DFT results

With DFT (PBEsol), we obtain for ordered CsSr0.5Ca0.5Cl3 [Fm-3m] a V/N of 33 A^3/atom.
Calculations on ScHfSbO6 [P312] with DFT (PBEsol) yield a lowest Γ-point phonon frequency excluding acoustic modes (imaginary reported as negative) of 65.03 cm⁻¹, a ⟨ε∞⟩ of 4.663, a direction-averaged n(0) of 2.159 and a refractive index difference ne − no of -0.175.
Calculations on In5P3As2 [I-4m2] with PET-OMAD-S (machine-learned potential) yield a VRH shear modulus G of 28.66 GPa, a Hill Young's modulus EH of 74.26 GPa, an elastic stiffness constant C11 of 105.9 GPa, an elastic stiffness constant C12 of 27.90 GPa, an elastic stiffness constant C13 of 48.16 GPa and an elastic stiffness constant C33 of 84.52 GPa.
Calculations on TaWV2S8 [Pmm2] with rVV10 yield a bulk modulus of 53 GPa.
Calculations on MgCdZnO3 [Cm] with r2SCAN+D3(BJ) yield a V/N of 13 A^3/atom.
Experiment gives Cu2ZnI4 (I-42m) a band gap of 3.1 eV (film, optical absorption). Calculations on Cu2ZnI4 [I-42m] with DD-RSH-CAM yield a calculated Eg (direct) of 4.171 eV.
As measured, unstrained PdCoO2 (R-3m) has a band gap of 0 eV (a metal, no gap). Calculations on delafossite PdCoO2 [R-3m] (+1.6% biaxial (10-10) strain at constant perpendicular cell length) with HSEsol+SOC yield a calculated band-gap energy of 0.0 eV.
With DFT (PBEsol), we obtain for Ag2HgZrSTe3 [Cm] a VRH shear modulus G of 6.13 GPa, a Hill Young's modulus EH of 17.31 GPa, a νH of 0.411, a longitudinal wave speed cL in a polycrystal of 2.510 km/s, a transverse acoustic velocity vT in polycrystalline form of 0.977 km/s and a θD^el of 106.4 K.
In experiments on unstrained Mo2GaC (P63/mmc), the band gap is 0 eV (a metal, no gap). With AM05, we obtain for Mo2GaC MAX phase (uniaxially strained by +2% along [1-100], zero transverse strain) a calculated band-gap energy of 0.0 eV.
In experiments on TaCo3 (Pm-3m), the volume is 12.36 Å³/atom (diffraction). Calculations on TaCo3 [Fmmm] with hybrid DFT (HSE06) (remark: doubtful) yield a V/N of 13 A^3/atom.
With PET-OMat-S (machine-learned potential), we obtain for YZn3Al2 [P6/mmm] an elastic stiffness constant C44 of 35.13 GPa, a νH of 0.296, a longitudinal wave speed cL in a polycrystal of 4.801 km/s, a transverse acoustic velocity vT in polycrystalline form of 2.582 km/s and a θD^el of 328.4 K.
With LC-ωPBE, we obtain for Sc2GeTe4 [C2/m] a calculated Eg (direct) of 5.111 eV.
Calculations on ordered BiAl0.75Ga0.25O3 [P-1] with DFT (PBEsol) (remark: without LO-TO splitting) yield a maximum zone-center phonon frequency (no LO-TO splitting) of 683 cm⁻¹.
With DFT (PBEsol), we obtain for Al4NP2Sb [P-4m2] a V/N of 19 A^3/atom.
Calculations on ordered Ge0.25Si0.75C [P-4m2] (+3% uniaxial strain parallel to [001]) with DFT (PBEsol) yield an energy relative to the unstrained structure of 9.191 meV atom⁻¹ and a σ (uniaxial, tension positive) of 9.392 GPa.
Calculations on Li2CaI4 [C2/m] with PET-OMat-S (machine-learned potential) yield a bulk modulus of 11 GPa.